Calculated properties

PBEsol run on TiFeCl6, sheet (remark: doubtful: a reported test of magnetic order or of stability may not show what is said of it) finished: net moment = 0.5 μB per atom
LDA run on Ni4In7Sb (R3m, rhombohedral), under biaxial strain of +2.4% in the (0001) plane, other dimensions fixed finished: computed band gap = 0.0 eV
PW91 run on HfNb2MoN4 (P2/m, monoclinic) finished: density of states within about 0.2 eV of the Fermi level = 0.268 states/eV per atom
GFN1-xTB (tight binding) run on W4S3Se5 (Cm, monoclinic) (remark: doubtful) finished: mean electron mass = 0.61 electron masses
AM05 run on CdHgIn2Al2O8 (Pm, monoclinic), biaxially strained by -2.4% in the (001) plane finished: volume = 12 Å³ per atom
GFN1-xTB (tight binding) run on In6PNAs4 (Pmm2, orthorhombic), biaxially strained by +1.2% in the (001) plane finished: volume = 25 Å³ per atom
GLLB-SC run on CdZnSSe (P3m1, trigonal), biaxially strained by -1.5% in the (11-20) plane finished: mean electron mass = 0.14 electron masses
LAK run on TaWZr2Si4 (Pmmm, orthorhombic), 2.5 GPa finished: density of states within about 0.2 eV of the Fermi level = 0.507 states/eV per atom
PBE run on Ti2W3 (Fmmm, orthorhombic) finished: density of states within about 0.2 eV of the Fermi level = 1.151 states/eV per atom
LDA (VWN) run on ScSbSe2Te (R3m, rhombohedral) finished: computed band gap = 0.5 eV
PBEsol run on WMoS2Se2 (P-6m2, hexagonal) finished: mean electron mass = 0.61 electron masses
PBEsol run on PdZnPb8 (C222, orthorhombic), biaxially strained by +2.4% in the (010) plane finished: energy relative to the unstrained cell = 5.107 meV/atom, mean in-plane stress, positive in tension = 1.152 GPa
TPSS run on rock-salt ZrN (Fm-3m, cubic) finished: volume = 12 Å³ per atom [measured: volume 11.99 Å³/atom (diffraction)]
HSE06@PBE run on HfZrS4, 2D sheet finished: computed smallest direct gap = 2.060 eV
LDA run on InP (P6_3mc, hexagonal), 10 GPa finished: lowest optical phonon at the zone centre (negative if imaginary) = 31.98 cm⁻¹
r2SCAN run on Na2MgCd (P6_3/mmc, hexagonal), +3% strain applied along the [1-100] axis finished: density of states within about 0.2 eV of the Fermi level = 0.478 states/eV per atom
mBJ run on AlBN2 (P3m1, trigonal), +2.4% [0001] uniaxial strain, lateral dimensions fixed finished: computed smallest direct gap = 5.682 eV
B3LYP+D3(BJ) run on Mg2TiGeO6 (R3, rhombohedral), keeping the Mg2SnGeO6 lattice finished: computed band gap = 4.9 eV
PBEsol run on zinc-blende HfC, +1.2% strain applied along the [111] axis (remark: without LO-TO splitting) finished: top optical phonon = 564 cm⁻¹
SevenNet-l3i5 (machine-learned potential) run on Mo3RuNi2Si3 (P3m1, trigonal), biaxially strained by +1% in the (0001) plane finished: volume = 15 Å³ per atom
PBEsol run on orthorhombic CsPbBr3, biaxially strained by -1.2% in the (001) plane finished: longest distance from Br to its first shell of neighbours = 3.180 Å, strain normal to the (001) plane = 1.080 %
r2SCAN+rVV10 run on In4S3Te3 (C2/m, monoclinic), biaxially strained by +2% in the (100) plane finished: volume = 28 Å³ per atom
PBEsol run on Zn2SSe (P-4m2, tetragonal) (remark: without LO-TO splitting) finished: top optical phonon = 286 cm⁻¹
PBE run on LiLaTi2O6 (I-42m, tetragonal), 1.5 GPa finished: volume = 11 Å³ per atom